First-principles data

[DFT-r2SCAN] rhombohedral CoFe (No. 166): magnetic moment = 2.3 μB/atom [measured: CoFe (Pm-3m): saturation moment per atom = 2.5 μB (0 K)]
[AM05] rokühnite (Cl2FeH4O2): magnetic moment = 0.4 μB/atom [measured: saturation moment per atom = 0.4722 μB (in a saturating field, 4 K, static-field magnetization)]
[LDA+U] quadruple perovskite Cu3O12Ru4Sr: magnetic moment = 0.0 μB/atom
[DFT-HSE06] Cs2MoLiF6 (Fm-3m): magnetic moment = 0.3 μB/atom
[DFT-PBE] PdMnSb (F-43m), on the lattice of NiMnSb: magnetic moment = 1.3 μB/atom [measured: unstrained PdMnSb (C1b, F-43m): saturation moment per atom = 1.32 μB]
[AM05] cubic Pd3V (No. 221) (remark: not the ground state): magnetic moment = 0.3 μB/atom
[DFT (LDA)] Ru2Co4InAl (R-3m): magnetic moment = 1.0 μB/atom
[DFT-PBEsol] hexagonal AlC4CrTi6 (No. 187): magnetic moment = 0.2 μB/atom
[DFT-PBE] lacunar spinel AlMo4S8 (No. 216): magnetic moment = 0.0 μB/atom
[PBE+U] orthorhombic F5NiPdRb (No. 74): magnetic moment = 0.0 μB/atom
[WC] orthorhombic AuMn3Zn2 (No. 65), ε_[001] = -0.8%, uniaxial: magnetic moment = 1.6 μB/atom
[PBE+U] hexagonal CrGaO5Zn2 (No. 194): magnetic moment = 0.3 μB/atom
[DFT-PBEsol] Co2CrGa (Fm-3m): magnetic moment = 0.8 μB/atom [measured: saturation moment per atom = 0.752 μB (spontaneous moment from magnetization)]
[DFT-r2SCAN] cubic CuNi3 (No. 221), at 6 GPa (remark: doubtful): magnetic moment = 0.4 μB/atom
[DFT-PBE] rhombohedral Fe9Si5Y4 (No. 160): magnetic moment = 0.2 μB/atom
[r2SCAN+rVV10] hexagonal ClCrP (No. 187), at 6 GPa: magnetic moment = 0.9 μB/atom